DFT results

| formula | space group | case | method | remark | net spin moment [μ_B/atom] | experiment |
|---|---|---|---|---|---|---|
| hexagonal gadolinium(III) hydride | P63/mmc | - | HSE06 | - | 1.8 | - |
| L10 NiFe | P4/mmm | [001], [100] shear strain component = +1.12% | PBEsol | - | 1.6 | unstrained NiFe (alloy, Fm-3m): saturation moment per atom = 1.64 μB (magnetic induction) |
| TlRhCrO6 | P312 | - | r2SCAN | doubtful | 0.0 | - |
| tetragonal CoNi5Cu4 | P4/mmm | - | r2SCAN | - | 0.4 | - |